DFT results

Q: What does rev-vdW-DF2 give for SnSi₄C₃Ge₂ [R3m]?
A: The volume is 14.9 Å³ per atom.

Task: estimate the PBE result for indium mononitride ((112̄0)-plane biaxial strain: -0.75%).
Answer: lowest optical phonon at the zone centre (negative if imaginary) 82.64 cm⁻¹

Task: estimate the HSE06 result for MgGeSi₂O₆ [R3].
Answer: theoretical band gap 4.16 eV

Q: What does LDA give for GeInSbTe₄ [I4̄m2] (remark: doubtful)?
A: The density of states within about 0.2 eV of the Fermi level is 0.331 states/eV per atom.

Q: What does SevenNet-l3i5 (machine-learned potential) give for FePtNi₆ intermetallic [P4/mmm]?
A: The formation energy is -0.09 eV per atom.

Q: What does WC give for ZnPbPAs [R3m] (remark: doubtful: it includes the strain energy of another functional's geometry)?
A: The formation energy is 0.06 eV per atom.

Q: What does r²SCAN give for C₃Si₂ [R3m] ((0001)-plane biaxial strain: +1.5%)?
A: The hole mass (harmonic mean over directions) is 0.593 m_e.

Q: What does r²SCAN+rVV10 give for alpha-stannous selenide (remark: doubtful: it includes the strain energy of another functional's geometry)?
A: The formation energy is -0.47 eV per atom.
In experiments on it, the formation enthalpy is -86.4 kJ/mol, or -0.448 eV/atom.

Task: estimate the SevenNet-l3i5 (machine-learned potential) result for ordered In₀.₅Ga₀.₅As₀.₇₅Sb₀.₂₅ [R3m].
Answer: formation energy -0.21 eV per atom

Q: What does MACE-MPA-0 (machine-learned potential) give for LiOsCa₂O₆ (lithium osmium calcium oxide) [Fm3̄m] (remark: without LO-TO splitting)?
A: The highest zone-center phonon is 807 cm⁻¹.

Q: What does PBEsol give for LaRh₃ intermetallic [R3̄m] (P = 12 GPa)?
A: The volume is 16.5 Å³ per atom.
In the lab, LaRh3 (R-3m) at ambient pressure shows a volume of 18.06 Å³/atom (diffraction).

Task: estimate the r²SCAN+D3(BJ) result for ZrPtS₄ (zirconium platinum sulfide) [P2/m] ((100)-plane biaxial strain: -0.75%).
Answer: longest distance from S to its first shell of neighbours 2.550 Å and strain normal to the (100) plane 0.626 %

Q: What does PET-OMAD-S (machine-learned potential) give for a freestanding sheet of SnPt₄Se₁₀ (tin platinum selenide) (+3% equibiaxial in-plane strain)?
A: The energy relative to the unstrained cell is 15.94 meV/atom and the mean in-plane stress, positive in tension is 2.040 N/m.

Task: estimate the AM05 result for LaTeCl [P4/nmm] (ε_[110] = -2.4%, uniaxial).
Answer: electron effective mass 0.39 electron masses

Task: estimate the r²SCAN result for TiTaRu₂ intermetallic [P4/mmm] ((001)-plane biaxial strain: -1%).
Answer: strain normal to the (001) plane 1.223 %

Task: estimate the r²SCAN result for bcc elemental magnesium.
Answer: volume 22.6 Å³ per atom
Experiment gives Mg (P63/mmc) a volume of 23.24 Å³/atom (diffraction).

Task: estimate the LDA result for LiSc intermetallic [P4/nmm] (ordered, space group P4/nmm, 50% unlike pairs) (remark: doubtful: it includes the strain energy of another functional's geometry).
Answer: energy relative to the P4/nmm order with 17% unlike pairs 109.8 meV/atom

Task: estimate the r²SCAN result for aluminium nitride.
Answer: bulk modulus 212 GPa
When AlN (P63mc) is measured, the bulk modulus is 201 GPa.

Q: What does r²SCAN give for ordered In₀.₅Al₀.₅P₀.₂₅As₀.₇₅ [R3m] ((112̄0)-plane biaxial strain: -2.4%)?
A: The lattice constant a is 3.777 Å, the lattice constant c is 37.14 Å, the density is 5.717 g/cm³, the mean distance to the nearest neighbour is 2.622 Å, the shortest distance from P to its first shell of neighbours is 2.496 Å and the longest distance from P to its first shell of neighbours is 2.804 Å.

Q: What does PBE+D3(BJ) give for zinc tin nitride [P6̄m2]?
A: The volume is 14.9 Å³ per atom.

Q: What does PBEsol give for TiCoAl₂ intermetallic [Fm3̄m] (P = 4.5 GPa)?
A: The theoretical band gap is 0.00 eV.

Q: What does PET-OMAD-S (machine-learned potential) give for Ge₃As₄ [Fd3̄m]?
A: The lowest optical phonon at the zone centre (negative if imaginary) is -38.04 cm⁻¹.

Task: estimate the PBEsol result for YAlN₂ (yttrium aluminum nitride) [P4/mmm].
Answer: bulk modulus 186 GPa

Task: estimate the PET-MAD-S 1.6+D3(BJ) (machine-learned potential) result for CdHg2S3 [Cm] (-2% biaxial strain in the (100) plane).
Answer: energy relative to the unstrained cell 5.042 meV/atom and mean in-plane stress, positive in tension -1.551 GPa